Crystal & Symmetry & System & lab value & Functional & Remark & ΔE_f [eV atom⁻¹] \\
\hline
Mo2Ru3Co3 & Amm2 & - & - & PET-OMat-S (machine-learned potential) & - & -0.02 \\
ZnIrBr6 & P-3 & - & - & DFT-LDA & doubtful: it includes the strain energy of another functional's geometry & -0.78 \\
Sr2LiAgIn4Sn2 & Amm2 & - & - & DFT (PBEsol) & - & -0.42 \\
Mg2Y2Rh4SnSi3 & C2/m & P-1 order with 46% unlike pairs & - & MACE-MPA-0 (machine-learned potential) & - & -0.84 \\
La2NiAl4Ge2 & I4/mmm & - & - & PET-OMat-S (machine-learned potential) & - & -0.62 \\
K5CuAs2 & R-3m & - & - & r2SCAN meta-GGA & - & -0.46 \\
MoCr4In & F-43m & - & - & r2SCAN+rVV10 & - & 0.31 \\
Ti2Ni & I4/mcm & - & Ti2Ni (Fd-3m): formation enthalpy -75.9 kJ/mol (solution calorimetry in liquid Al) & r2SCAN meta-GGA & - & -0.27 \\
UCoGa5 & P4/mmm & - & - & r2SCAN meta-GGA & - & -0.31 \\
WRu3NiSi5 & P4mm & - & - & HSE06 hybrid DFT & - & -0.49 \\
Nb2Sn3S3Se7 & P3m1 & - & - & r2SCAN+rVV10 & - & -0.66 \\
HfZrTaNbSn2 & Ama2 & - & - & mBEEF & doubtful: it includes the strain energy of another functional's geometry & -0.38 \\